1. rock-salt cesium hydride [Fm-3m, #225], structure relaxed with r2SCAN+rVV10: AFQMC, under hydrostatic pressure (remark: in a supercell of 8 atoms, carried to the infinite crystal by the RPA) incompressibility 11 GPa; vs measured: bulk modulus = 8 GPa (NaCl structure)
2. spinel-type potassium tetracyanozincate: LAK volume per atom 22 Å^3/atom; vs measured: volume = 22.41 Å³/atom (diffraction)